- H8N2ClF [F-43m], at 5 GPa: BEEF-vdW volume 7 Å³ per atom
- Co5Ag3 [Pmm2]: r²SCAN net magnetic moment 1.2 μB per atom
- Sc2SbTe [R-3m]: GAM density of states within about 0.2 eV of the Fermi level 0.529 states/eV per atom, mean Fermi velocity 4.668 10⁵ m/s
- europium diiodide [Pnma, no. 62]: r²SCAN bulk modulus 17 GPa
- Ta3PdIr2 intermetallic [P4/mmm, no. 123]: r²SCAN formation energy -0.5 eV per atom
- GaAl3N4 (gallium aluminum nitride) [P-43m, no. 215]: HSE06@PBE computed smallest direct gap 4.683 eV [measured: Al0.75Ga0.25N (alloy, wurtzite, P63mc): band gap 5.25 eV (film, 300 K, deep-UV photoluminescence)]
- Sr4In2Zn6Sn3Ge5 [Fmm2, no. 42], under biaxial strain of +0.75% in the (001) plane: GGA-PBEsol volume 23 Å³ per atom
- TiMo2 intermetallic [Fd-3m, no. 227], fixed ZrMo2 cell: GGA-PBEsol density of states within about 0.2 eV of the Fermi level 0.608 states/eV per atom
- CoCrS2Br2, freestanding sheet, uniaxial ε = +1% along the shortest lattice translation: GGA-PBEsol electron affinity 5.5 eV
- C4H5IN2O [P-1], -3% biaxial strain in the (010) plane: HSE06+D3 lattice constant a 6.073 Å, lattice constant b 7.395 Å, lattice constant c 7.517 Å, density 2.426 g/cm³, mean distance to the nearest neighbour 1.239 Å, shortest distance from O to its first shell of neighbours 1.341 Å [measured: C4H5IN2O (P-1): a = 6.526, b = 7.349, c = 7.64 Å (single crystal, 293 K, single-crystal diffraction, on the paper's own axes)]
- CdSn2S3 (cadmium tin sulfide) [I4/mmm, no. 139]: GGA-PBEsol formation energy -0.5 eV per atom
- SiC2N4 [Pn-3m, no. 224], under biaxial strain of +2% in the (001) plane: GGA-PBEsol (remark: doubtful) hole mass (harmonic mean over directions) 0.873 m_e
- TaNi6Si (tantalum nickel silicide) [P4/mmm, no. 123]: r²SCAN formation energy -0.4 eV per atom
- MnSe [P63/mmc]: HSE (remark: not the ground state) net magnetic moment 2.5 μB per atom
- Sc6WO12 (scandium tungsten oxide) [R-3, no. 148], 1.5 GPa: LAK (remark: doubtful) mean electron effective mass 4.85 electron masses
- ScAsTe [P4/nmm, no. 129]: PET-OMAD-S (machine-learned potential) shear modulus (Hill average) 38.29 GPa, Young's modulus (Hill average) 98.96 GPa, elastic constant C11 129.1 GPa, elastic constant C12 76.41 GPa, elastic constant C13 48.61 GPa, elastic constant C33 115.8 GPa
- C8H18N4O6 [P21/c, no. 14], 1 GPa: r²SCAN+rVV10 (remark: doubtful: the result may have an error that comes from the set-up or the analysis) mean electron effective mass 5.16 electron masses
- AuCuBr6 (gold copper bromide) [R-3, no. 148]: r²SCAN (remark: doubtful: the gap is so narrow that the bands may be crossed or inverted) computed band gap 0.0 eV
- Pd4SnSb (palladium tin antimonide) [P4mm, no. 99]: GGA-PBEsol (remark: doubtful: the cell is unstable against strain in DFT) elastic constant C11 163.8 GPa, elastic constant C12 139.7 GPa, elastic constant C13 122.5 GPa, elastic constant C33 239.7 GPa, elastic constant C44 -92.40 GPa
- C5H5NTe3 [P-1, no. 2], 1.5 GPa: r²SCAN+D3(BJ) computed band gap 0.4 eV
- In2Au2Sn intermetallic [P3m1, no. 156]: PET-MAD-S 1.6 (machine-learned potential) lowest optical phonon at the zone centre (negative if imaginary) 58.22 cm⁻¹
- TiNi3 intermetallic [Pmmn, no. 59]: LDA formation energy -0.5 eV per atom [measured: TiNi3 (P63/mmc): formation enthalpy -140.3 kJ/mol]
- Ba2PtCuAl4 intermetallic [Amm2, no. 38]: GGA-PBEsol (remark: without LO-TO splitting) highest zone-center phonon frequency 331 cm⁻¹
- Mn2B2Ge [Cmmm, no. 65]: BLYP density of states within about 0.2 eV of the Fermi level 0.622 states/eV per atom, spin polarisation near the Fermi level 33.95 %, largest spin moment on one atom 0.705 μB